Simulation summary

DFT-r2SCAN run on monoclinic Ni4PdAgIn6 in P2/m finished: theoretical energy band gap = 0.00 eV
DFT-HSE06 run on cubic Nb4Mn4Ni4Tl3Ga in P-43m (remark: not the ground state) finished: theoretical energy band gap = 0.00 eV
DFT (LDA) run on TaSn2 in P6222 (remark: doubtful: it includes the strain energy of another functional's geometry) finished: energy relative to the Fddd phase = 100.0 meV atom⁻¹
r2SCANh run on paraelectric lithium metaniobate in R-3c finished: theoretical direct band gap = 3.899 eV [measured: LiNbO3 (R3c): smallest direct gap 3.8 eV (single crystal, optical absorption)]
TM run on cubic CrRuFeAl in F-43m finished: net magnetic moment μ = 0.25 μB per atom
rVV10 run on tetragonal carbon bisulfide (CS2) in P42/mnm finished: volume per atom = 25.5 Å^3/atom
r2SCAN+rVV10 run on CuNb2O6 in P42/mnm finished: maximum site-projected spin moment = 0.703 μB
PET-OMat-S (machine-learned potential) run on Rh4NiMn5 in P3m1 finished: ΔHf = -0.02 eV/atom
vdW-DF-cx run on Cd3Y4Fe2 in P2/m, spins alternating (010) planes finished: N(E) within ~0.4 eV of EF = 0.954 states/eV per atom, maximum site-projected spin moment = 1.057 μB
MACE-MPA-0 (machine-learned potential) run on tetragonal Cs2Ca2PAs in P4mm (remark: without LO-TO splitting) finished: ω_max(Γ) = 220 1/cm
DFT-HSE06 run on orthorhombic ZrRuSi in Ima2 finished: volume per atom = 15.6 Å^3/atom [measured: ZrRuSi (P-62m): volume 15.78 Å³/atom (diffraction)]
DFT (LDA) run on monoclinic Sr3Zn4Si2 in C2/m, under 6 GPa finished: N(E) within ~0.2 eV of EF = 0.421 states/eV per atom
DFT-PBEsol run on monoclinic MgRh6Cu in C2/m finished: D_calc = 10.76 g/cc, mean distance to the closest neighbouring atom = 2.651 Å, lattice parameter a = 8.497 Å, cell length b = 3.780 Å, unit cell dimension c = 7.572 Å, conventional-cell β = 116.5 degrees
DFT-r2SCAN run on trigonal ordered Cd0.5Zn0.5O in P3m1 finished: volume per atom = 14.1 Å^3/atom
DFT-HSE06 run on tetragonal Pt4Mg3Al in I4/mmm finished: elastic constant C33 = 216.0 GPa, elastic constant C44 = 85.83 GPa, ν (Hill average) = 0.272, longitudinal sound speed in the polycrystalline material = 4.611 km s⁻¹, S-wave velocity of the polycrystalline material = 2.582 km s⁻¹, θD^el = 346.1 K
SevenNet-l3i5 (machine-learned potential) run on tetragonal Cs4RbCuO2Se in P4/mmm (remark: without LO-TO splitting) finished: ω_max(Γ) = 620 1/cm
HSE06+D3 run on monoclinic C8H4N2 in P21/c, under 1 GPa finished: theoretical direct band gap = 4.147 eV
MACE-MPA-0 (machine-learned potential) run on MnCo in Pm-3m, +1.5% uniaxial strain along [001] finished: energy difference ΔE with respect to the unstrained lattice = 1.438 meV atom⁻¹, uniaxial tensile stress (negative in compression) = 2.516 GPa
PET-OMat-S (machine-learned potential) run on tetragonal Ni2InSn3 in P42/mcm finished: incompressibility = 77 GPa
DFT-PBEsol run on trigonal Eu2SiN2O2 in P-3m1, same cell size and shape as Eu2CN2O2 finished: net magnetic moment μ = 1.71 μB per atom
r2SCAN+D3(BJ) run on monoclinic C10H6O6 in C2/c, under 3 GPa finished: effective mass of electrons = 2.29 m0
DFT-PBEsol run on monoclinic Na2Sn3GeTe6 in C2/m finished: N(E) within ~0.4 eV of EF = 0.382 states/eV per atom
DFT-r2SCAN run on Cu2GaAlO4 in P-3m1, +0.8% biaxial strain in the (0001) plane finished: strain along the (0001) plane normal = -0.294 %
PBEsol+DMFT run on tetragonal VAu in P4/mmm (remark: not the ground state) finished: largest screened d-shell local moment in the paramagnetic phase = 1.088 μB, largest instantaneous d-electron local moment = 2.259 μB, mass enhancement m*/m = 2.024